1. Ba₃TeO₄Br₂ (Amm2): r2SCAN+rVV10 CBM effective mass 1.40 m₀
2. FeCoNi₄S₈ (F4̄3m): r2SCAN lightness (L*) 75, a* coordinate in CIELAB color space -3, colour coordinate b* 5, colour coordinate C* (CIELAB) 5
3. Tb₂PmLi₃Se₆ (C2/m): r2SCAN shortest Li–Se bond length 2.81 Å, shortest Tb–Se bond length 2.87 Å, shortest Pm–Se bond length 2.92 Å
4. silver tetrafluoroaurate (Fddd): r2SCAN CBM effective mass 5.60 m₀
5. Zn3Ga3Al (R-3): r2SCAN average Zn Bader charge -0.06 e, average Ga Bader charge -0.17 e, average Al Bader charge 0.70 e
6. V₄O₃F₉ (P1): r2SCAN+U average V Bader charge 2.26 e, average O Bader charge -0.88 e, average F Bader charge -0.71 e
7. barium titanium sulfide (Cc): HSE06 theoretical minimum vertical gap between the valence and conduction bands 1.19 eV, theoretical electronic band gap Eg with SOC included 1.19 eV [measured: BaTiS3 (hexagonal room-temperature phase, P63cm): band gap 0.3 eV (300 K, scanning tunnelling spectroscopy); BaTiS3 (quasi-1D hexagonal, P63cm): band gap 0.35 eV (polarised infrared transmission)]
8. RbPBr₃ (P1̄): r2SCAN+rVV10 shifted to the HSE06 gap long-wavelength limit of the optical refractive index n∞ 1.92, clamped-ion dielectric permittivity ε(∞) 3.68, index of refraction at 589 nm 2.00, long-wavelength birefringence 0.240, birefringence Δn at 589 nm 0.294, Abbe coefficient 15
9. TiCrLaBaO₆ (F4̄3m): HSE06 theoretical minimum vertical gap between the valence and conduction bands 3.53 eV
10. Sr2PdZn3 (Pmm2): r2SCAN shortest Pd–Zn bond length 2.54 Å, nearest-neighbour Zn–Zn distance 2.55 Å, shortest Sr–Pd bond length 3.29 Å, shortest Sr–Zn bond length 3.30 Å
11. KBi2SbO6 (R3): r2SCAN average K Bader charge 0.84 e, average Bi Bader charge 1.95 e, average Sb Bader charge 2.97 e, average O Bader charge -1.28 e
12. Pd₂BaSe₄ (P2₁/m): r2SCAN+rVV10 heat of formation -0.93 eV per atom
13. TiCs₃Br₇ (P4/mbm): r2SCAN+rVV10 electric field gradient Vzz at Ti -0.67 ×10²¹ V/m², electric field gradient asymmetry η at the titanium nucleus 0.48, magnitude of the Ti quadrupole coupling constant 3.97 MHz, highest Ti NQR frequency 0.831 MHz
14. ZnCu₂Zr₃ (P4/mmm): r2SCAN magnetization M 0.23 μB/atom
15. La3RhIn2Al3 (P-62m): r2SCAN average La Bader charge 1.32 e, average Rh Bader charge -2.03 e, average In Bader charge -1.27 e, average Al Bader charge 0.21 e
16. Cu₂Zr₃ (I4/mmm): r2SCAN optical reflectivity R at 450 nm 53 %, optical reflectivity R at 550 nm 58 %, optical reflectivity R at 633 nm 58 %, optical reflectivity R at 650 nm 58 %